compound & symmetry & case & functional & remark & result & experimental value \\
\hline
Ca$_{2}$Ni$_{2}$GaC (100) surface & Immm & d$_{slab}$ = 8.0 Å & DFT (r2SCAN) & - & E$_{vac}$ − E$_{F}$ 3.55 eV & - \\
Ti$_{5}$Pd & Cmmm & - & HISS & - & bulk modulus 141 GPa & - \\
Mg$_{3}$Pt$_{2}$PdGa$_{3}$ & P31m & neutral vacancy on the Ga sublattice (VGa), calculated in a cell of 27 atoms & DFT (r2SCAN) & - & N(E) within ~0.4 eV of E$_{F}$ 0.321 states/eV per atom & - \\
ordered In$_{0.25}$Ga$_{0.5}$Al$_{0.25}$As & I$\bar{4}$2m & substitutional Ge on the Ga site (GeGa), 1 out of 10 & DFT (r2SCAN) & - & cell length a 5.797 Å; cell length c 11.57 Å; average nearest-neighbor distance at the 4-coordinate dopant site 2.525 Å; ΔV$_{atom}$/V$_{atom}$ 0.838 % & - \\
cubic CaSiO3 perovskite & Pm-3m & Lu substituting for Ca, 1 in 8 & DFT (r2SCAN) & - & substitution energy E$_{sub}$ 2.88 eV & - \\
ScZr4Cu & P4/mmm & (110) surface, 8.9 Å film & vdW-DF3-opt1 & doubtful: it includes the strain energy of another functional's geometry & surface energy σ 1.68 J m-2 & - \\
AgCu$_{2}$Al & P4mm & - & hybrid DFT (HSE06) & - & N(E) within ~0.2 eV of E$_{F}$ 0.213 states/eV per atom; average Fermi velocity 13.56 10⁵ m/s & - \\
MgV$_{5}$Ru$_{6}$ & - & (001) thin film, ~13 Å thick ({110} of the parent cubic lattice), outermost Ru replaced by Fe & DFT-PBEsol & doubtful & N(E) within ~0.2 eV of E$_{F}$ 0.844 states/eV per atom; spin polarization near E$_{F}$ -17.84 %; maximum local spin moment 1.733 μB & - \\
HfRh$_{3}$Ge$_{2}$ (10$\bar{1}$0) surface & P6$_{3}$/mmc & d$_{slab}$ = 7.3 Å & hybrid DFT (HSE06) & doubtful: it includes the strain energy of another functional's geometry & surface energy σ 2.06 J m-2 & - \\
Rb$_{4}$NiO$_{4}$ & C2/m & neutral vacancy on the Rb sublattice (VRb) (4-fold site), calculated in a cell of 36 atoms & DFT (r2SCAN) & - & N(E) within ~0.4 eV of E$_{F}$ 0.433 states/eV per atom; spin polarization near E$_{F}$ -88.45 %; net μ$_{spin}$ per cell 9 μB; maximum local spin moment 0.963 μB & - \\
Hf$_{5}$Te$_{4}$ & I4/m & substitutional Pt on the Hf site (PtHf) (12-fold site), with 6.67% platinum & rev-vdW-DF2 & - & N(E) within ~0.4 eV of E$_{F}$ 0.571 states/eV per atom & - \\
Sn3PO4F3 & P1 & S substituting for O (1-fold site), 1 in 12 & HSE12 & - & theoretical max. energy gap near E$_{F}$ 4.606 eV; theoretical E$_{gap}$ (HOMO-LUMO) 4.606 eV & Sn3PO4F3 (R3): optical gap 4.31 eV (at room temperature, by diffuse reflectance, on a powder) \\